SnI2O6F2 (P21): theory against experiment

Band gap
- calculated, optB88-vdW: 3.48 eV
- calculated, hybrid DFT (HSE06): 4.97 eV
- calculated, TM: 3.75 eV
- calculated, r2SCAN+rVV10: 4.01 eV
- calculated, HSE06+D3: 5.01 eV
- calculated, r2SCAN+D3(BJ): 4.03 eV
- calculated, HISS: 5.79 eV
- calculated, rVV10: 3.07 eV
- calculated, r2SCAN+SOC: 4.04 eV
- measured: 4.08 eV

Volume
- calculated, r2SCAN+D3(BJ): 14.65 Å³/atom
- calculated, r2SCAN+rVV10: 14.45 Å³/atom
- calculated, HSE06+D3: 14.91 Å³/atom
- calculated, CHGNet 0.3.0+D3(BJ) (machine-learned potential): 14.81 Å³/atom
- calculated, rVV10: 15.04 Å³/atom
- measured: 14.82 Å³/atom (293 K, diffraction)